{"formula": "Al1 Ga1 N2", "sg": "No. 166", "case": "neutral N vacancy, 28-atom cell", "xc": "r2SCAN+rVV10", "calculated largest energy gap near the Fermi level [eV]": 2.400, "calculated energy gap between occupied and unoccupied states [eV]": 0.000}
{"formula": "InBiSbAsSeTe5", "sg": "Pm", "xc": "PBE+D3(BJ)", "V/N [Å³ per atom]": 29.6}
{"formula": "tetragonal HfO2(100) surface", "case": "10.7 Å film", "xc": "DFT (PBEsol)", "calculated band gap [eV]": 3.75, "experiment": "bulk HfO2 (phase not stated): band gap = 5.9 eV"}
{"formula": "β-Sn3N4", "xc": "PET-OMat-S+D3(BJ) (machine-learned potential)", "C44 [GPa]": 9.44, "Poisson's ratio (Hill)": 0.408, "empirically predicted hardness HV [GPa]": 3.331, "polycrystalline longitudinal sound velocity [km/s]": 4.938, "aggregate shear-wave velocity VS [km/s]": 1.946, "Debye characteristic temperature from elastic data [K]": 256.4, "experiment": "Sn3N4 (Fd-3m): Vickers hardness = 11 GPa (load 1 N)"}
{"formula": "Ga2 In2 S3 Se1", "sg": "No. 156", "case": "Cl on the S site (site 3 of 3), 1 in 12", "xc": "PBE+D3(BJ)", "remark": "doubtful", "net spin magnetization integrated over the cell [μB]": 0.356, "largest on-site spin moment [μB]": 0.011}
{"formula": "O4 Ru1 V1(100) surface", "sg": "No. 65", "case": "6.5 Å film", "xc": "optB88-vdW", "remark": "doubtful: it includes the strain energy of another functional's geometry", "surface energy per unit area [J/m^2]": 1.30}
{"formula": "ε-GaTe", "sg": "No. 187", "case": "ultrathin sheet, 1 layer", "xc": "DFT-LDA", "cleavage energy Ecl [J/m^2]": 0.19}
{"formula": "wurtzite AlP(10-10) surface", "case": "16.7 Å film", "xc": "DFT (PBEsol)", "ionisation energy [eV]": 5.69}
{"formula": "AlBNP", "sg": "P3m1", "case": "under -1% of biaxial strain in the (0001) plane (on the ordered crystal's own axes)", "xc": "SCAN", "calculated largest energy gap near the Fermi level [eV]": 1.521, "calculated energy gap between occupied and unoccupied states [eV]": 1.521}
{"formula": "WSiGe", "sg": "Pmmn", "case": "(010) surface, 8.1 Å film", "xc": "DFT (PBE)", "average distance from each atom to its closest neighbor [Å]": 2.609, "slab thickness between the outermost nuclei [Å]": 7.033, "minimum interatomic distance [Å]": 2.519}
{"formula": "Ga6N3AsP2", "sg": "P31m", "xc": "DFT-LDA", "DOS within ~0.4 eV of EF [states/eV per atom]": 0.095}
{"formula": "tetragonal MoB(110) surface", "case": "5.5 Å film", "xc": "DFT (r2SCAN)", "DOS within ~0.4 eV of EF [states/eV per atom]": 0.505}
{"formula": "SnSSe", "sg": "P63mc", "xc": "DFT-LDA", "V/N [Å³ per atom]": 22.9}
{"formula": "Ge2 Hf1 Ti1(010) surface", "sg": "No. 38", "case": "3.8 Å film", "xc": "r2SCAN+rVV10", "DOS within ~0.2 eV of EF [states/eV per atom]": 0.994}
{"formula": "WAl5", "sg": "P6322", "case": "neutral Al-on-W antisite, 36-atom cell", "xc": "revTPSS", "DOS within ~0.4 eV of EF [states/eV per atom]": 0.290}
{"formula": "Al1 In2 N3", "case": "thin (100)-oriented layer, about 10 Å thick (on the ordered crystal's own axes), with Sb for the outermost In", "xc": "HSE06@PBE", "ionisation energy [eV]": 5.63}